r2SCAN+rVV10 gives tetragonal AgGa5Se8 (space group #81) a formation energy from the elements of -0.6 eV/atom. r2SCAN gives Hf2CuZnGe2 (space group P42/mmc) a formation energy from the elements of -0.5 eV/atom. When LaP (NaCl type, Fm-3m) is measured, the formation enthalpy is -72.2 kcal/mol. HSE06 gives hexagonal LaP (space group #194) a formation energy from the elements of -1.6 eV/atom. Experimentally, Ta2C (P-3m1) has a formation enthalpy of -200.4 kJ/mol (powder, 298 K, torsion-effusion CO equilibrium pressures at 1740-1900 K). r2SCAN predicts that α-Ta2C (space group #164) has a formation energy from the elements of -0.7 eV/atom. r2SCAN+U gives orthorhombic ZnCoVO4 (space group #74) a formation energy from the elements of -1.9 eV/atom. r2SCAN+rVV10 gives Li2ZnSnSe4 (space group I-4) a formation energy from the elements of -0.9 eV/atom. r2SCAN gives hexagonal MgZr12TlC6Te4 (space group #174) a formation energy from the elements of -0.9 eV/atom. r2SCAN gives rhombohedral Ti4Ta4C7 (space group #160) (without spin polarization) a formation energy from the elements of -0.9 eV/atom.